compound & space group & case & theory & remark & V/N [Å³ per atom] & lab value \\
\hline
CsSnI$_3$ (cesium tin iodide) & Cmcm, orthorhombic & - & DFT (PBEsol) & - & 43 & CsSnI3 (Pnma): volume 43.59 Å³/atom (300 K, diffraction) \\
InHSe & P$\bar{1}$, triclinic & - & r2SCAN+D3(BJ) & - & 24 & - \\
Sb$_2$Ga$_2$SSe$_5$ & P$\bar{3}$m1, trigonal & - & rev-vdW-DF2 & - & 24 & - \\
Sc$_4$Ag$_2$AuAl & R$\bar{3}$m, rhombohedral & - & vdW-DF3-opt2 & - & 19 & - \\
Pd$_2$Ni & I4/mmm, tetragonal & spins alternating (110) planes & r2SCAN meta-GGA & - & 14 & - \\
InBPAs & Pmn2$_1$, orthorhombic & - & MACE-MPA-0 (machine-learned potential) & - & 20 & - \\
C$_6$H$_8$As$_2$O$_4$ & P2$_1$/c, monoclinic & - & r2SCAN+D3(BJ) & - & 11 & - \\
Cd$_3$BeS$_2$Te$_2$ & Pm, monoclinic & -0.75% biaxial strain in the (001) plane & DFT (PBEsol) & - & 26 & - \\
Ta$_2$Mn$_3$Al & P4/mmm, tetragonal & -2.4% biaxial strain in the (110) plane & DFT (PBEsol) & - & 13 & - \\
ordered GaSe$_{0.5}$S$_{0.5}$ & Cm, monoclinic & -3% uniaxial strain along [100] & PET-OMat-S+D3(BJ) (machine-learned potential) & doubtful: it relaxed to a cell whose proportions differ from the given one's by over 8% & 23 & - \\
TaNb2S3Se3 & Cm & - & rev-vdW-DF2 & - & 21 & - \\
Mg$_2$Co$_5$O$_7$ & Imm2, orthorhombic & - & DFT (PBEsol) & - & 11 & - \\
CoAl$_8$ & I4/mmm, tetragonal & - & r2SCAN meta-GGA & - & 15 & - \\
AgAlFBr$_3$ & P1, triclinic & - & PET-MAD-S 1.6 (machine-learned potential) & - & 31 & - \\
HfZrPdS6 & P1 & -1% biaxial strain in the (010) plane & HSE06+D3 & - & 21 & - \\
Co$_8$InSiAl$_6$ & Fmmm, orthorhombic & spins alternating (010) planes & DFT (PBEsol) & - & 12 & - \\